Computed values

Calculations on ZnAu [P4/mmm] (in the TaAu lattice) with DFT (LDA) yield a density of states within about 0.2 eV of the Fermi level of 0.307 states/eV per atom and a mean Fermi velocity of 11.38 10⁵ m/s. Calculations on Y3NiZn2Al3 [P-62m] with MACE-MPA-0 (machine-learned potential) yield an elastic constant C44 of 58.82 GPa, a Poisson's ratio (Hill average) of 0.241, a longitudinal speed of sound in a polycrystal of 5.001 km/s, a transverse speed of sound in a polycrystal of 2.922 km/s and an elastic Debye temperature of 356.2 K. With rev-vdW-DF2, we obtain for Sc2Si4O11 [P-1] (+1.6% uniaxial strain along [100]) (remark: doubtful) a hole mass (harmonic mean over directions) of 6.125 m_e. With DFT-r2SCAN, we obtain for cooperite (PtS) (biaxial ε∥ = +0.75%, (001) plane) an electron effective mass of 1.05 m_e. Calculations on SrNiGa6 [P4/mmm] with optB88-vdW yield a formation energy of -0.39 eV/atom. Calculations on Lu3AlTe6 [R-3] with MACE-MPA-0 (machine-learned potential) yield a shear modulus (Hill average) of 19.67 GPa, a Young's modulus (Hill average) of 49.45 GPa, an elastic constant C11 of 58.48 GPa, an elastic constant C12 of 16.46 GPa, an elastic constant C13 of 21.30 GPa and an elastic constant C33 of 73.17 GPa. With PET-OMat-S (machine-learned potential), we obtain for NbCo2Ag [Fm-3m] a bulk modulus of 184 GPa. Calculations on ε-TiO (biaxial ε∥ = +1.5%, (0001) plane) with DFT-HSE06 yield a volume of 10.3 Å³/atom. In experiments on unstrained TiO (Fm-3m), the volume is 9.89 Å³/atom (diffraction).